Simulation summary

According to r2SCAN, monoclinic ordered Sn₀.₂Si₀.₃Ge₀.₅ in #8 (biaxial ε∥ = +2.4%, (100) plane) (remark: doubtful: the gap is so narrow that the bands may be crossed or inverted) has a calculated Eg^dir of 0.411 eV.

At the HSE06 level, La2Cl3Br3 in Pm shows a calculated Eg^dir of 5.041 eV.

According to PBE0@PBE, rhombohedral SiC₃ in #160 has a calculated Eg^dir of 4.846 eV.

At the PBEsol level, a sheet of PbPS3 (+2% biaxial strain in its plane) shows a calculated Eg^dir of 1.759 eV.

According to HSE06@PBE, orthorhombic RbAu₂Br₃ in #63 (in the CsAu₂Br₃ lattice) has a calculated Eg^dir of 2.372 eV.

According to PBE, rhombohedral PbSnSeTe in #160 (remark: doubtful: the gap is so narrow that the bands may be crossed or inverted) has a calculated Eg^dir of 0.130 eV.

Experiment gives BaSrTi2O6 (alloy, Pm-3m) a smallest direct gap of 3.96 eV (film, optical transmittance). According to r2SCAN, orthorhombic BaSrTi₂O₆ in #25 (uniaxially strained by +2.4% along [001], zero transverse strain) has a calculated Eg^dir of 2.727 eV.

At the HSE06 level, trigonal ordered ZnSe₀.₅S₀.₅ in #156 (uniaxial strain ε = -1% along [112̄0]) shows a calculated Eg^dir of 2.669 eV.

According to PBE, a 2D sheet of WS₂ (+3% uniaxial strain along the shortest lattice vector) has a calculated Eg^dir of 1.655 eV.

At the rVV10 level, orthorhombic ordered SnS₀.₅Se₀.₅ in #38 (at 1 GPa) shows a calculated Eg^dir of 0.452 eV.

According to GW (G0W0@PBEsol), 1T-HfS₂ has a calculated Eg^dir of 2.689 eV.

Measurements on GaAlO3 (alloy, R-3c) find a band gap of 6.45 eV (film, XPS energy-loss onset). At the HSE06@PBE level, GaAlO3 in Cm (+3% uniaxial strain along [001]) shows a calculated Eg^dir of 5.085 eV.